First-principles data

compound & symmetry & case & theory & remark & result & experiment \\
\hline
Zr$_6$RhSn & Pm$\bar{3}$ & Pt dopant on a Rh site (Pt$_{\mathrm{Rh}}$), sublattice concentration 1/4 & r²SCAN & - & lattice parameter a 5.524 angstrom; average distance from the impurity site to the 12 nearest atoms 3.075 angstrom; per-atom volume change ΔV/V$_0$ 0.075 % & - \\
Ag$_2$GeS$_2$Te & Imm2 & Cd dopant on an Ag site (Cd$_{\mathrm{Ag}}$), x_Cd = 10% & r²SCAN & - & lattice parameter a 4.295 angstrom; unit cell dimension b 11.95 angstrom; lattice constant c 5.976 angstrom; average distance from the impurity site to the 4 nearest atoms 2.637 angstrom; per-atom volume change ΔV/V$_0$ 1.110 % & - \\
wurtzite gallium monophosphide & P6$_3$mc & Re dopant on a Ga site (Re$_{\mathrm{Ga}}$), x_Re = 12.5% & r²SCAN & - & lattice parameter a 3.840 angstrom; lattice constant c 6.331 angstrom; average distance from the impurity site to the 4 nearest atoms 2.305 angstrom; per-atom volume change ΔV/V$_0$ -0.122 % & - \\
NbVInC & P$\bar{3}$m1 & Zr dopant on a Nb site (Zr$_{\mathrm{Nb}}$), sublattice concentration 1/8 & r²SCAN & - & lattice parameter a 3.129 angstrom; lattice constant c 13.93 angstrom; average distance from the impurity site to the 3 nearest atoms 2.252 angstrom; per-atom volume change ΔV/V$_0$ 0.996 % & - \\
Ge$_2$Si$_5$C & Amm2 & O dopant on a C site (O$_{\mathrm{C}}$), sublattice concentration 1/4 & GGA-PBEsol & - & lattice parameter a 3.784 angstrom; unit cell dimension b 7.402 angstrom; lattice constant c 10.62 angstrom; average distance from the impurity site to the 4 nearest atoms 2.672 angstrom; per-atom volume change ΔV/V$_0$ 3.180 % & - \\
Ca$_2$CdAsBi & Cmc2$_1$ & - & HSE & - & lattice parameter a 4.495 angstrom; unit cell dimension b 16.63 angstrom; lattice constant c 7.724 angstrom; crystal density 5.482 g/cm3; mean nearest-neighbour (NN) spacing 2.872 angstrom; minimum interatomic distance 2.720 angstrom & - \\
TaSi2 & P3112 & Mo substituting for Si, 1 in 18 & r²SCAN & - & lattice parameter a 4.778 angstrom; lattice constant c 6.650 angstrom; average distance from the impurity site to the 14 nearest atoms 2.853 angstrom; per-atom volume change ΔV/V$_0$ 1.371 % & - \\
Ta$_3$Mo$_3$S$_5$NSe$_6$ & - & atomically thin sheet, widely separated impurity pair & r²SCAN & - & lattice parameter a 11.48 angstrom; unit cell dimension b 19.91 angstrom; vertical distance between the top and bottom atoms 3.485 angstrom; minimum N–N separation 6.610 angstrom & - \\
NaGdSe$_2$ & R$\bar{3}$m & - & GGA-PBEsol & - & lattice parameter a 4.132 angstrom; lattice constant c 20.62 angstrom & a = 4.166, c = 20.82 Å (α-NaFeO2 type, hexagonal axes) \\
SrCo$_3$Ge$_2$ & P6/mmm & As dopant on a Ge site (As$_{\mathrm{Ge}}$), sublattice concentration 1/12 & r²SCAN & - & lattice parameter a 5.480 angstrom; lattice constant c 3.519 angstrom; average distance from the impurity site to the 6 nearest atoms 2.341 angstrom; per-atom volume change ΔV/V$_0$ -0.031 % & - \\
Mg$_3$Pt$_4$Zn & C2/m & In dopant on a Zn site (In$_{\mathrm{Zn}}$), sublattice concentration 1/4 & r²SCAN & - & lattice parameter a 5.867 angstrom; unit cell dimension b 5.864 angstrom; lattice constant c 7.709 angstrom; average distance from the impurity site to the 12 nearest atoms 2.835 angstrom; per-atom volume change ΔV/V$_0$ 1.630 % & - \\
Hf$_2$TaSi$_2$ & - & film with its surfaces parallel to the (100) planes, roughly 14 angstroms thick, using the ordered phase's crystallographic axes & GGA-PBEsol & - & lattice parameter a 3.659 angstrom; unit cell dimension b 6.776 angstrom; mean nearest-neighbour (NN) spacing 2.564 angstrom; vertical distance between the top and bottom atoms 12.28 angstrom & - \\
Sc$_6$Sn$_2$N & Fm$\bar{3}$m & - & r²SCAN & - & lattice parameter a 8.986 angstrom; crystal density 4.771 g/cm3; mean nearest-neighbour (NN) spacing 2.419 angstrom; average distance from Sn to its 12 nearest neighbors 3.177 angstrom & - \\
CdSe & Fm-3m & Ni substituting for Cd, 1 in 16 & GGA-PBEsol & - & lattice parameter a 5.612 angstrom; average distance from the impurity site to the 6 nearest atoms 2.589 angstrom; per-atom volume change ΔV/V$_0$ -0.839 % & - \\
FeSeO$_4$ (ferrous selenate) & Pmn2$_1$ & N dopant on an O site (N$_{\mathrm{O}}$) (site 1 of 3), x_N = 3.12% & r²SCAN & not the ground state & lattice parameter a 6.032 angstrom; unit cell dimension b 4.965 angstrom; lattice constant c 4.781 angstrom; ⟨d$_{NN}$⟩ at the dopant site 1.640 angstrom; per-atom volume change ΔV/V$_0$ -0.459 % & - \\
NaIO$_3$ (sodium iodate) & Pnma & - & HSE & - & lattice parameter a 6.448 angstrom; unit cell dimension b 8.190 angstrom; lattice constant c 5.773 angstrom & a = 6.395 Å (293 K, on the paper's own axes) \\
In$_2$AlPAs$_2$ & P1 & Sn dopant on an Al site (Sn$_{\mathrm{Al}}$) (next to 4 As), sublattice concentration 1/4 & r²SCAN & - & lattice parameter a 4.245 angstrom; unit cell dimension b 7.238 angstrom; lattice constant c 11.08 angstrom; average distance from the impurity site to the 4 nearest atoms 2.663 angstrom; per-atom volume change ΔV/V$_0$ 2.882 % & - \\
HfZrInAl & P4mm & Fe dopant on an Al site (Fe$_{\mathrm{Al}}$), sublattice concentration 1/8 & r²SCAN & - & lattice parameter a 3.052 angstrom; lattice constant c 8.641 angstrom; average distance from the impurity site to the 12 nearest atoms 2.944 angstrom; per-atom volume change ΔV/V$_0$ -0.656 % & - \\
SrGa$_4$O$_7$ & C2/c & Sn dopant on a Ga site (Sn$_{\mathrm{Ga}}$) (site 1 of 2), sublattice concentration 1/8 & r²SCAN & - & lattice parameter a 13.80 angstrom; unit cell dimension b 9.478 angstrom; lattice constant c 5.732 angstrom; average distance from the impurity site to the 4 nearest atoms 2.070 angstrom; per-atom volume change ΔV/V$_0$ 3.509 % & - \\
Cd$_3$Hg$_3$S$_4$Te$_2$ & P3m1 & I dopant on a Te site (I$_{\mathrm{Te}}$) (site 1 of 2), sublattice concentration 1/6 & r²SCAN & - & lattice parameter a 4.337 angstrom; lattice constant c 21.42 angstrom; average distance from the impurity site to the 4 nearest atoms 3.124 angstrom; per-atom volume change ΔV/V$_0$ 1.271 % & - \\
As$_5$Te$_7$I & P1 & - & r2SCAN+D3(BJ) & - & lattice parameter a 3.986 angstrom; unit cell dimension b 7.544 angstrom; lattice constant c 13.92 angstrom & - \\
rutile MgF2 & P42/mnm & S substituting for F, under -1% of biaxial strain in the (001) plane, 1 in 16 & GGA-PBEsol & - & lattice parameter a 4.579 angstrom; lattice constant c 3.180 angstrom; average distance from the impurity site to the 3 nearest atoms 2.328 angstrom; per-atom volume change ΔV/V$_0$ 3.393 % & - \\
Ca6ZnAl & C2/m & - & r²SCAN & - & lattice parameter a 7.545 angstrom; unit cell dimension b 7.545 angstrom; lattice constant c 10.24 angstrom & - \\
MgLaCuGa$_2$ & I$\bar{4}$m2 & - & r²SCAN & - & lattice parameter a 4.324 angstrom; lattice constant c 10.92 angstrom; crystal density 5.954 g/cm3; mean nearest-neighbour (NN) spacing 2.707 angstrom; minimum interatomic distance 2.493 angstrom & - \\